formula  space group  system  theory  remark  result  observed
AlInO3(10-10) surface  P6_3/mmc  thickness t = 5.6 Å  PBE  -  calculated direct gap E_g,dir 1.574 eV  -
α-sodium disulfide  -  -  PBEsol  -  ρ_calc 2.075 g/cm3; average distance from each atom to its closest neighbor 2.502 Å; lattice parameter a 7.599 Å; c-axis length 5.284 Å; avg. NN distance (S) 2.138 Å  density 2.01 g/cm³ (α, Na2O2 type), a = 7.629, c = 5.394 Å (α, Na2O2 type, X-ray diffraction)
WMoSe2S2  P3m1  Bi substituting for Se (next to 3 W), 1 in 8  SevenNet-0+D3(BJ) (machine-learned potential)  -  substitution energy E_sub 1.73 eV  -
Cd2PI(11-20) surface  R3m  thickness t = 4.3 Å  HSE06@PBE  -  valence band maximum below the vacuum level 6.17 eV  -
ZnHgSTe  R3m  Sb replacing Te (SbTe), 1 out of 7  PBE  -  lattice parameter a 4.297 Å; c-axis length 21.09 Å; average of the 4 shortest interatomic distances from the doping site 2.645 Å; atomic volume change ΔΩ/Ω_0 -0.098 %  -
Cs3RbGa4S8  C2  -  PBE+D3  -  E_form -1.27 eV/atom  -
Al2BAs3  P3m1  (11-20) surface, 7.6 Å film  PET-MAD-S 1.6 (machine-learned potential)  -  surface energy σ 0.70 J/m²  -
ZnO  F-43m  (110) surface, 8.1 Å film  PBEsol+D3  -  valence band maximum below the vacuum level 5.82 eV  ZnO (P63mc): ionisation energy 7.47 eV
MgTe (magnesium telluride)  -  (11-20) slab, approximately 9 Å thick, with Se on the outermost Te sites  PBEsol  -  valence band maximum below the vacuum level 6.10 eV  -
InGa3P2As2  P1  -  PET-MAD-S 1.6+D3(BJ) (machine-learned potential)  -  volume per atom 22.5 Å³ per atom  -
Si3CGe2  Cm  -  GFN1-xTB (tight binding)  -  density of states within about 0.4 eV of the Fermi energy 0.070 states/eV per atom  -
ThRu2  I4_1/amd  neutral vacancy on the Ru sublattice (VRu), biaxial ε_∥ = +1% on (001), 24 atoms/cell  PBEsol  -  avg. 1NN radial relaxation around the defect (+ outward, − inward) -0.025 Å; maximum host-atom displacement 0.082 Å  -
FeSi-type ruthenium monosilicide  -  -  r2SCAN+D3(BJ)-ATM  -  calculated band gap 0.29 eV  band gap 0.31 eV (activated resistivity)
La2Ni2In(100) surface  P4/mbm  thickness t = 11.3 Å  r2SCAN  -  average distance from each atom to its closest neighbor 2.692 Å; film thickness t from the outermost nuclear positions 10.30 Å; minimum interatomic distance 2.426 Å  -
KSnAs(10-10) surface  P6_3mc  thickness t = 3.6 Å  r2SCAN  -  surface energy σ 0.44 J/m²  -
MgZnO2  P3m1  (11-20) surface, 9.9 Å film  BLYP  -  valence band maximum below the vacuum level 5.63 eV  -
hexagonal close-packed palladium(0001) surface  -  thickness t = 13.7 Å  PBE  -  WF 5.28 eV  Pd (Fm-3m): work function 5.12 eV (given as chemical potential of solid metal)
Hf2TiCN2(001) surface  I4/mmm  thickness t = 20.6 Å  r2SCAN+SOC  -  density of states within about 0.2 eV of the Fermi energy 0.264 states/eV per atom  -
ferroelectric LiTaO3  R3c  -  PBEsol  -  static k value 40.4  static permittivity 43 (300 K, at 1 MHz)
GeSi3  Imm2  (010) surface, 12.8 Å film, hydrogen-capped  rev-vdW-DF2  -  calculated direct gap E_g,dir 0.916 eV  -
YScO3 (yttrium scandate)  R3  -  RPBE  -  volume per atom 14.2 Å³ per atom  -
Ge3Sb6Se2STe9  -  two-dimensional (2D) nanosheet  PBE  doubtful: it includes the strain energy of another functional's geometry  E_form -0.12 eV/atom  -
AlGa3P3As  Amm2  -  PBEsol  -  E_form -0.42 eV/atom  -
Al3BN4  -  two-dimensional (2D) nanosheet  PBEsol  -  E_form -0.82 eV/atom  -
rock-salt hafnium nitride(001) surface  -  thickness t = 13.5 Å  BLYP  -  density of states within about 0.2 eV of the Fermi energy 0.271 states/eV per atom  -
TaCu(10-10) surface  R-3m  thickness t = 4.8 Å  PBE  doubtful: it includes the strain energy of another functional's geometry  surface energy σ 1.90 J/m²  -
Ge2SiC(11-20) surface  P3m1  thickness t = 5.2 Å  r2SCAN  -  EA 4.84 eV  -
Ga3NPAs  P3m1  Sn replacing As (SnAs), 1 out of 4  SCAN  -  density of states within about 0.4 eV of the Fermi energy 0.128 states/eV per atom  -
SnO2 (tin dioxide)  Cmmm  neutral vacancy on the Sn sublattice (VSn) (site 2 of 2), in-plane strain: -2.4% biaxial, plane: (110), cell size: 24 atoms, μ_O at the O-rich limit  MS2  doubtful: it includes the strain energy of another functional's geometry  defect formation energy 6.48 eV  -
Y2ScInN4  R3m  -  PBEsol  -  calculated direct gap E_g,dir 1.427 eV  -
Al2InGa3Sb6(010) surface  Cm  thickness t = 13.1 Å  r2SCAN  -  surface energy σ 0.59 J/m²  -
Ge2S3Se  -  Te replacing S (TeS) (site 2 of 3) in a sheet, 1 out of 18  LDA  doubtful  EA 5.87 eV  -